| Formula | Space group | System | Method | Remark | Result | experiment |
|---|---|---|---|---|---|---|
| Ca3CoMnO6 | #167 | neutral v_Co defect, cell size N_atoms = 44 | hybrid DFT (HSE06) | doubtful | calculated widest band gap in the vicinity of the Fermi level 1.448 eV | Ca3CoMnO6 (R-3c): band gap = 1.73 eV (film, UV-visible absorption) |
| iodine monochloride | #8 | neutral v_Cl defect (1-fold site), cell size N_atoms = 32 | HSE06+D3(BJ) | - | calculated widest band gap in the vicinity of the Fermi level 1.814 eV; calculated energy gap between occupied and unoccupied states 0.506 eV; total magnetic moment per cell 1 μB; largest on-site spin moment 0.363 μB | - |
| AgPS4 | #2 | Ge_P defect, 1 in every 6 substituted | DD-PBE0 | - | calculated widest band gap in the vicinity of the Fermi level 0.592 eV; total magnetic moment per cell 1 μB; largest on-site spin moment 0.217 μB | - |
| Cr2MnO6Sn | #146 | - | hybrid DFT (HSE06) | - | calculated widest band gap in the vicinity of the Fermi level 3.420 eV; calculated energy gap between occupied and unoccupied states 3.420 eV; largest on-site spin moment 4.344 μB | - |
| MgZnS2 | P-4m2 | Sb substituting for S, 1 in 16 | r2SCAN+D3(BJ) | - | calculated widest band gap in the vicinity of the Fermi level 1.380 eV; calculated energy gap between occupied and unoccupied states 0.782 eV | - |
| Cl5Cs4Tl | #79 | - | WC | - | calculated widest band gap in the vicinity of the Fermi level 4.251 eV; calculated energy gap between occupied and unoccupied states 4.251 eV | - |
| GdNbO4 | C2/c | Ti substituting for Gd, 1 in 4 | r2SCAN0 | doubtful | calculated widest band gap in the vicinity of the Fermi level 3.814 eV | GdNbO4 (C2/c): optical gap = 4.93 eV (from a fit that allows for excitons, at an unstated temperature, by diffuse reflectance, on a powder) |
| chalcopyrite cadmium silicon arsenide | - | Ga_Cd defect, 1 in every 10 substituted | r2SCAN+D3(BJ)-ATM | - | calculated widest band gap in the vicinity of the Fermi level 0.951 eV; calculated energy gap between occupied and unoccupied states 0.000 eV | undoped CdSiAs2 (chalcopyrite, I-42d): band gap = 1.55 eV |
| silica | #72 | - | hybrid DFT (HSE06) | - | calculated widest band gap in the vicinity of the Fermi level 7.581 eV; calculated energy gap between occupied and unoccupied states 7.581 eV | SiO2 (amorphous, fused silica): band gap = 9.0 eV (298 K) |
| CdS7Zn6 | #5 | neutral v_S defect (site 1 of 4), cell size N_atoms = 28 | DD-RSH-CAM | - | calculated widest band gap in the vicinity of the Fermi level 3.350 eV; calculated energy gap between occupied and unoccupied states 3.350 eV | - |
| hexagonal cesium cadmium bromide | - | - | hybrid DFT (HSE06) | - | calculated widest band gap in the vicinity of the Fermi level 4.132 eV; calculated energy gap between occupied and unoccupied states 4.132 eV | optical gap = 4.1 eV (experimental value quoted from earlier work) |
| LiCoPO4 | C2/c | - | hybrid DFT (HSE06) | - | calculated widest band gap in the vicinity of the Fermi level 4.415 eV; calculated energy gap between occupied and unoccupied states 4.415 eV; largest on-site spin moment 2.703 μB | LiCoPO4 (Pnma): optical gap = 4.6 eV (powder, main absorption edge in diffuse reflectance); LiCoPO4 (olivine, Pnma): ordered moment = 3.35 μB (for Co) |
| HfS6SnTi | - | neutral v_Ti defect in a sheet, cell size N_atoms = 36 | HISS+SOC | - | calculated widest band gap in the vicinity of the Fermi level 1.847 eV; calculated energy gap between occupied and unoccupied states 1.847 eV | - |
| Cs2GeP2 | #72 | neutral Cs_i defect, cell size N_atoms = 30 | hybrid DFT (HSE06) | - | calculated widest band gap in the vicinity of the Fermi level 1.782 eV; calculated energy gap between occupied and unoccupied states 0.000 eV | - |
| In5Sb3SnTe | #1 | neutral Sb_In defect (site 4 of 5), cell size N_atoms = 30 | PBE0-1/3 | - | calculated widest band gap in the vicinity of the Fermi level 1.331 eV; calculated energy gap between occupied and unoccupied states 1.331 eV | - |
| C8Si5Zr3 | #156 | - | hybrid DFT (HSE06) | - | calculated widest band gap in the vicinity of the Fermi level 1.440 eV; calculated energy gap between occupied and unoccupied states 1.440 eV | - |